Computed values

## FrKCl2 (R-3m), (11-20) surface, 9.3 Å film
PBEsol+SOC results
theoretical minimum direct energy gap: 4.054 eV

## Zn₂MgS₃ (Imm2, #44)
HSE results
theoretical minimum direct energy gap: 3.653 eV

## ordered Cd₀.₆Hg₀.₄S₀.₆Se₀.₄ (C2, #5)
OFR2 results
theoretical minimum direct energy gap: 0.285 eV

## SrPSe₃ (P2₁/c, #14)
HSE results
theoretical minimum direct energy gap: 3.100 eV

## SnAuLa (F4̄3m, #216), (110) face, film thickness 9.7 Å
r²SCAN results
remark: doubtful: the gap is so narrow that the bands may be crossed or inverted
theoretical minimum direct energy gap: 0.245 eV

## SnPbSTe (P2₁/m, #11), (010) face, film thickness 6.5 Å
GW (G0W0@r²SCAN) results
theoretical minimum direct energy gap: 1.586 eV

## AlGaNAs (Pmn2₁, #31), (100) face, film thickness 13.9 Å
HSE results
theoretical minimum direct energy gap: 1.488 eV

## Sn₃CdSe₄ (R3̄m, #166), (101̄0) face, film thickness 6.0 Å
LDA results
remark: doubtful: the gap is so narrow that the bands may be crossed or inverted
theoretical minimum direct energy gap: 0.306 eV

## Tl2ZnF4 (I4/mmm), (100) surface, 10.3 Å film
HISS results
theoretical minimum direct energy gap: 4.787 eV

## Al₄GaN₂As₃ (R3m, #160), (112̄0) face, film thickness 7.3 Å
HISS results
remark: doubtful: the cells may differ in a second way, such as a distortion that only some of them made, so their differences needn't come from the stated change
theoretical minimum direct energy gap: 2.450 eV

## double perovskite NbLuSr₂O₆, (010) face, film thickness 8.7 Å
r²SCAN results
theoretical minimum direct energy gap: 3.272 eV

## SrS₃ (Aea2, #41), (010) face, film thickness 16.1 Å
HISS results
theoretical minimum direct energy gap: 2.741 eV

## H2PbAlO2F3 (P-1), (010) surface, 11.6 Å film
HSE results
remark: doubtful
theoretical minimum direct energy gap: 5.788 eV

## Cd2Zn3STe4 (R3m)
GGA-PBEsol results
theoretical minimum direct energy gap: 0.150 eV

## TiHf₂S₄Se₂ (C2/m, #12), freestanding sheet, 1 monolayer
LDA results
theoretical minimum direct energy gap: 0.273 eV

## Mg₂Si (Fm3̄m, #225), (111) face, film thickness 11.0 Å
HSE06@PBE results
theoretical minimum direct energy gap: 1.841 eV
experiment: bulk Mg2Si (antifluorite, Fm-3m): smallest direct gap = 2.27 eV (E0 transition at k = 0, tentative assignment, electroreflectance)

## InAl2NP2 (Imm2)
r²SCAN results
theoretical minimum direct energy gap: 1.305 eV

## TaNa₂CsS₄ (I4̄2m, #121)
HSE results
theoretical minimum direct energy gap: 3.570 eV

## Pb4SnSSe4 (C2/m)
HSE results
theoretical minimum direct energy gap: 0.542 eV

## BiSbSeTe₂ (R3̄m, #166), freestanding sheet, thickness of 2 layers
MS0 results
theoretical minimum direct energy gap: 0.571 eV

## Pb5SnS6 (C2/m), (010) surface, 18.7 Å film
r²SCAN results
theoretical minimum direct energy gap: 0.153 eV

## Mg₃S₂Se (Cc, #9), (010) face, film thickness 18.3 Å
r²SCAN results
theoretical minimum direct energy gap: 3.636 eV

## trigonal Na3InCl6 (P-31c), (0001) surface, 12.4 Å film
HSE12s results
theoretical minimum direct energy gap: 5.551 eV

## SnSrF₆ (Fm3̄m, #225), (001) face, film thickness 17.5 Å
HISS+SOC results
theoretical minimum direct energy gap: 8.620 eV

## TeAsCl (P3m1, #156), freestanding sheet, 1 monolayer
LDA results
theoretical minimum direct energy gap: 2.005 eV

## ordered Hf₀.₇₅Ti₀.₂₅S₁.₂₅Se₀.₇₅ (Cm, #8), freestanding sheet, thickness of 2 layers
HSE06+D3(BJ) results
theoretical minimum direct energy gap: 1.183 eV
hole conductivity effective mass (directional harmonic mean): 0.334 m0

## MgCd2O3 (Cmc21), (100) surface, 15.8 Å film
vdW-DF3-opt2 results
theoretical minimum direct energy gap: 0.951 eV

## alpha-TeO2 (P41212), (101) surface, 12.2 Å film
WC results
theoretical minimum direct energy gap: 2.443 eV
experiment: bulk TeO2 (alpha-TeO2 (paratellurite), P41212): smallest direct gap = 3.79 eV (powder, diffuse reflectance spectroscopy)

## CaMg₂PBi (P3m1, #156)
HISS results
theoretical minimum direct energy gap: 1.539 eV

## InGa2AsSb2 (Cm)
HSEsol results
theoretical minimum direct energy gap: 0.250 eV

## AuAsO4 (I-4), (100) surface, 15.1 Å film
LDA results
theoretical minimum direct energy gap: 1.669 eV

## YBaNO (Pca2₁, #29), (100) face, film thickness 7.1 Å
HSE results
theoretical minimum direct energy gap: 1.791 eV